Simulation summary

r2SCAN meta-GGA gives Au2BaP4 (space group Fddd) a theoretical Eg (direct) of 0.886 eV. DD-r2SCANH+SOC predicts that PbSn2Ca3Te6 (space group C2/m) ((001) plane strained biaxially by +1%, remaining dimensions unchanged) has a theoretical Eg (direct) of 0.250 eV. revM11 predicts that V4Co4SiGe3 (space group P-43m) (at 16 GPa) has a theoretical Eg (direct) of 6.574 eV. WC gives AlScN2 (space group C2/m) (+2% axial strain in the [100] direction) a theoretical Eg (direct) of 1.539 eV. GW (G0W0 from HSE06) gives orthorhombic ScLaO3 (space group Pnma) (biaxially strained by +0.8% in the (001) plane) a theoretical Eg (direct) of 6.806 eV. In the lab, unstrained ScLaO3 (Pnma) shows a band gap of 6.0 eV (onset of optical conductivity). PBEsol+D3(BJ) predicts that CuAu-I AlGaAs2 has a theoretical Eg (direct) of 1.105 eV. HSE06 hybrid DFT gives AlGaScN3 (space group P3m1) ((0001) plane strained biaxially by +1.5%, remaining dimensions unchanged) a theoretical Eg (direct) of 3.371 eV. HSE06 hybrid DFT predicts that Mg4ZnSe5 (space group R3m) (+1.5% uniaxial strain along [1-100]) has a theoretical Eg (direct) of 2.910 eV, a strain-induced change in total energy of 0.971 meV per atom and an axial stress under uniaxial loading (tensile positive) of 0.815 GPa.